Computed values

Formula & Space group & Functional & Volume per atom [Å³/atom] & observed \\
\hline
Li$_2$PdO$_2$ & Immm & MACE-MPA-0 (machine-learned potential) & 10.8 & volume 10.41 Å³/atom (diffraction) \\